At the GGA-PBE level, an YAl₃N₄(010) slab in Cm (8.2 Å thick layer) shows a γ_surf of 1.19 J/m^2.
At the r²SCAN+D4 level, neutral O in an interstitial position (Oᵢ) in Se (selenium) in P3₁21 (relative to the pure elements, supercell of 27 atoms) (remark: doubtful: it includes the strain energy of another functional's geometry) shows a formation energy of 0.14 eV.
At the GGA-PBEsol level, GaAlO₃ in R3 shows a B_0 of 189 GPa.
According to GGA-PBEsol, a wurtzite indium(III) phosphide(101̄0) slab (14.5 Å thick layer) has an ionization potential of 5.16 eV. Experiment gives InP (phase not stated) an ionisation energy of 5.69 eV (photothreshold).
According to rev-vdW-DF2, HAlO₂ in Cmc2₁ has a lattice constant a of 2.882 Å, a b lattice parameter of 12.01 Å and a unit cell dimension c of 3.722 Å. In the lab, HAlO2 (Cmc21) shows a = 2.876, b = 12.24, c = 3.709 Å (diffraction, on the paper's own axes).
At the PET-OMat-S (machine-learned potential) level, a neutral P-on-Cu antisite (PCu) in MgCuP in Pnma (relative to the pure elements, supercell of 24 atoms) shows a formation energy of 2.37 eV.
At the optB88-vdW level, an In₂AlAs₃(100) slab in I4̄m2 (4.2 Å thick layer) shows a calculated lowest direct bandgap of 1.681 eV.
At the GGA-PBEsol level, Cs₂PbGeIBr₅ in I4mm shows a volume of 37.7 A^3/atom.
At the GGA-PBE level, the (001) surface of high-temperature clinoenstatite (MgSiO3) in C2/c (9.9 Å film) shows an ionization potential of 6.16 eV.
According to GGA-PBE, a Ta atom occupying a W lattice site (TaW) (site 1 of 3) in W₃MoO₁₂ in P4 (1 out of 6) (remark: doubtful) has a substitutional energy of -0.43 eV.
According to HSE06@PBE, a CdSnMoO₆(112̄0) slab in P312 (10.7 Å thick layer) has an E_vac − E_CBM of 4.97 eV.
According to PBE+D3(BJ), a Bi atom occupying a Se lattice site (BiSe) in CdI2-type platinum diselenide (1 out of 18) has a lattice constant a of 3.790 Å, a unit cell dimension c of 4.918 Å, a mean dopant-site bond length (CN = 3) of 2.716 Å and a change in cell volume per atom of 2.971 %.
At the WC level, TiSi3O8 in P3m1 (remark: doubtful: it includes the strain energy of another functional's geometry) shows a ΔE_f of -2.80 eV per atom.
According to HSE06@PBE, SiO₂ (silicon dioxide) in Pna2₁ has a calculated energy gap of 7.51 eV. In experiments on SiO2 (quartz, P3121), the band gap is 9.0 eV (approximate).
According to PBEsol+D3, a Ga atom occupying a Zn lattice site (GaZn) (site 1 of 2) in 4H-zinc(II) sulfide in P6₃mc (1 out of 16) (remark: doubtful: the moment doesn't fit the electron count, so bands are partly filled on this k-mesh) has a calculated widest band gap in the vicinity of the Fermi level of 1.722 eV and a calculated HOMO-LUMO gap of 0.000 eV. In experiments on undoped ZnS (4H, P63mc), the band gap is 3.85 eV.
At the TPSS level, a W atom occupying a Ti lattice site (WTi) in rutile titania in P4₂/mnm (1 out of 8) (remark: doubtful: it includes the strain energy of another functional's geometry) shows a substitutional energy of 3.85 eV.
At the GGA-PBEsol level, a HfTiSi₄(010) slab in Amm2 (7.2 Å thick layer) shows a work function of 4.57 eV.
At the HSE06@PBE level, a SnGeN₂(010) slab in Ima2 (11.5 Å thick layer) shows a calculated energy gap of 1.21 eV.
According to GGA-PBE, a neutral Se-on-S antisite (SeS) (site 1 of 3) in a sheet of Sn₂S₃Se (36 atoms per supercell) has an E_vac − E_CBM of 5.20 eV.
At the HSE06@PBE level, an orthorhombic AIS(010) slab (12.3 Å thick layer) shows a calculated lowest direct bandgap of 2.069 eV. Experimentally, bulk AgInS2 (Pna21) has a band gap of 2.01 eV (10 K, photoluminescence).
According to B3LYP, a P atom occupying a Si lattice site (PSi) (site 7 of 11) in SnSi₁₁ in P3m1 (1 out of 44) (remark: doubtful) has a total spin moment per cell of 0.500 μ_B and a maximum local spin moment of 0.008 μ_B.
At the GGA-PBE level, the (100) surface plane of WAs₂ (tungsten diarsenide) in C2/m (11.9 Å thick layer) shows a density of electronic states g(E) within roughly 0.2 eV on either side of the Fermi level of 0.560 states/eV per atom.
According to optB86b-vdW, a freestanding sheet of InGaSe₂ in P3m1 (4L) (remark: doubtful) has an E_vac − E_CBM of 5.19 eV.
According to GGA-PBE, a Ga atom occupying a Mn lattice site (GaMn) in Ba₂MnO₃ in C2/c (1 out of 4) (remark: not the ground state) has a substitutional energy of 0.06 eV.
According to PBE+D3(BJ), Bi2S3 in C2/m has a lattice constant a of 6.950 Å, a b lattice parameter of 4.013 Å, a unit cell dimension c of 9.423 Å, a D_calc of 6.703 g/cm3, an average nearest-neighbor distance ⟨d_NN⟩ of 2.777 Å and a mean nearest-neighbour (NN) distance of sulfur for a coordination number of 3 of 2.809 Å. In the lab, Bi2S3 (bismuthinite, Pnma) shows a density of 6.81 g/cm³ (calculated from cell, X-ray).
At the GGA-PBE level, HfNbN₂ in C2/m shows a shortest interatomic distance d_min of 2.218 Å.
At the GGA-PBE level, VN (vanadium mononitride) in P6₃/mmc shows a lattice constant a of 2.751 Å and a unit cell dimension c of 10.59 Å.
At the DFT-LDA level, a freestanding sheet of HfPtSe₄ in C2/m (number of layers: 1) shows an ionization potential of 5.52 eV.
According to GGA-PBEsol, Zr₂Ti₃N₅ in R3̄m has a lattice constant a of 3.082 Å and a unit cell dimension c of 37.63 Å.
At the PET-MAD-S 1.6 (machine-learned potential) level, HgB2CSi in Pmn21 shows a volume of 13.7 A^3/atom.
According to GGA-PBEsol, the (001) surface of GeSiO4 in P-421m (5.6 Å film) has an E_vac − E_CBM of 5.24 eV.
At the HSEsol level, a Ga atom occupying an Al lattice site (GaAl) in chalcopyrite copper aluminum telluride (1 out of 8) shows a calculated widest band gap in the vicinity of the Fermi level of 1.701 eV and a calculated HOMO-LUMO gap of 1.701 eV. Experiment gives undoped CuAlTe2 (I-42d) a band gap of 2.06 eV.